First-principles data

Q: What does GGA-PBEsol give for the (11-20) surface of CeSrN$_2$ in R-3m (10.8 Å thick layer)?
A: The calculated lowest direct band-gap energy E$_{dir}$ is 0.876 eV.

Task: estimate the MS-B86bl result for the (11-20) surface of AuSrAs in P-6m2 (4.4 Å thick layer).
Answer: calculated lowest direct band-gap energy E$_{dir}$ 0.281 eV

Q: What does HISS give for the (1 1 0) surface of NaKRbSb in F-43m (8.6 Å thick layer)?
A: The calculated lowest direct band-gap energy E$_{dir}$ is 0.789 eV.

Task: estimate the HSE result for the (100) surface of In5P3As2 in C2 (14.1 Å film).
Answer: calculated lowest direct band-gap energy E$_{dir}$ 1.459 eV
Experiment gives In5P3As2 (alloy, F-43m) a band gap of 0.93 eV (film, 4 K, photoluminescence).

Task: estimate the r²SCAN-L result for the (1 0 0) surface of ordered TlBr$_{0.8}$I$_{0.2}$ in C2/m (13.5 Å thick layer).
Answer: calculated lowest direct band-gap energy E$_{dir}$ 2.707 eV

Q: What does HSE give for a (11-20) film of BaAlSnH (about 11 Å thick (on the ordered crystal's own axes), with I for the outermost H)?
A: The calculated lowest direct band-gap energy E$_{dir}$ is 0.908 eV.

Task: estimate the HSE result for the (100) surface of Cs2SnHg2Te4 in C2/m (8.1 Å film).
Answer: calculated lowest direct band-gap energy E$_{dir}$ 2.071 eV

Task: estimate the r²SCAN result for the (1 1 0) surface of InIrO$_4$ in I4$_1$md (4.6 Å thick layer).
Answer: calculated lowest direct band-gap energy E$_{dir}$ 0.279 eV

Task: estimate the HSE result for the (1 0 0) surface of ordered LaP$_{0.8}$As$_{0.2}$ in Immm (8.5 Å thick layer).
Answer: calculated lowest direct band-gap energy E$_{dir}$ 0.663 eV

Task: estimate the HSEsol result for the (001) surface of BeP2 in P41212 (4.2 Å film).
Answer: calculated lowest direct band-gap energy E$_{dir}$ 2.481 eV

Q: What does HISS give for the (0 1 0) surface of AlWO$_4$ in P2$_1$/c (9.0 Å thick layer) (remark: doubtful)?
A: The calculated lowest direct band-gap energy E$_{dir}$ is 0.589 eV.

Q: What does HSE give for the (11-20) surface of LaCsSTe in R3m (11.2 Å thick layer)?
A: The calculated lowest direct band-gap energy E$_{dir}$ is 2.380 eV.